DFT results

Q: What does DFT (PBEsol) give for YGa2 (space group P6/mmm)?
A: The DOS within ~0.2 eV of EF is 0.429 states/eV per atom and the ⟨vF⟩ is 6.264 10⁵ m/s.

Task: estimate the DFT (PBEsol) result for a (1 0 0)-oriented Nb4CN2 surface (space group I-4m2) (10.9 Å film).
Answer: DOS within ~0.2 eV of EF 0.470 states/eV per atom

Q: What does DFT (PBEsol) give for the (110) surface of HfZrN2 (space group P4/mmm) (6.8 Å film)?
A: The DOS within ~0.2 eV of EF is 0.348 states/eV per atom.

Task: estimate the DFT (PBEsol) result for a (11-20)-oriented TiWCN surface (space group P3m1) (7.2 Å film).
Answer: DOS within ~0.2 eV of EF 0.551 states/eV per atom

Q: What does rev-vdW-DF2 give for a (10-10)-oriented Ta5NbN6 surface (space group P-62m) (13.5 Å film)?
A: The DOS within ~0.2 eV of EF is 0.300 states/eV per atom.

Task: estimate the rev-vdW-DF2 result for La2HgPbSi2 (space group Imm2).
Answer: DOS within ~0.2 eV of EF 0.390 states/eV per atom

Q: What does DFT (PBE) give for a (0 0 1)-oriented cubic Ti2C surface (6.5 Å film)?
A: The DOS within ~0.2 eV of EF is 0.786 states/eV per atom.

Q: What does optB88-vdW give for a (0 0 1)-oriented Ru2Rh surface (space group Cmcm) (10.7 Å film)?
A: The DOS within ~0.2 eV of EF is 1.315 states/eV per atom.

Q: What does DFT (PBE) give for AlB2-type CrB2 (space group P6/mmm)?
A: The DOS within ~0.2 eV of EF is 0.868 states/eV per atom, the ⟨vF⟩ is 2.592 10⁵ m/s, the DOS spin polarization near EF is 57.95 % and the largest single-site spin moment (m_max) is 0.735 μB.
When CrB2 (P6/mmm) is measured, the ordered moment is 0.5 μB (for Cr, in a cycloidal order, by neutron scattering, on a very thin sample).

Q: What does rev-vdW-DF2 give for an isolated sheet of TaSnS3Se (space group Pm) (1 layer)?
A: The DOS within ~0.2 eV of EF is 0.391 states/eV per atom.

Task: estimate the DFT (PBEsol) result for RuIr (space group P4/mmm).
Answer: DOS within ~0.2 eV of EF 0.882 states/eV per atom and ⟨vF⟩ 6.972 10⁵ m/s

Task: estimate the DFT-LDA result for a (0 1 0)-oriented Ta2AsP surface (space group Imm2) (6.7 Å film) (remark: doubtful).
Answer: DOS within ~0.2 eV of EF 0.464 states/eV per atom

Task: estimate the DFT (PBEsol) result for a (11-20)-cut slab of Rh (about 8 Å thick, with Pd for the outermost Rh).
Answer: DOS within ~0.2 eV of EF 1.930 states/eV per atom

Task: estimate the DFT-LDA result for a (0 0 1)-oriented ZrGe surface (space group Fm-3m) (10.8 Å film).
Answer: DOS within ~0.2 eV of EF 0.231 states/eV per atom

Task: estimate the DFT (r2SCAN) result for the (001) surface of CoAl (space group C2/m) (11.6 Å film).
Answer: DOS within ~0.2 eV of EF 0.522 states/eV per atom, DOS spin polarization near EF -19.40 % and largest single-site spin moment (m_max) 1.452 μB

Task: estimate the DFT (PBEsol) result for a (1 0 0)-oriented InAl3As4 surface (space group I4/mmm) (13.4 Å film).
Answer: DOS within ~0.2 eV of EF 0.522 states/eV per atom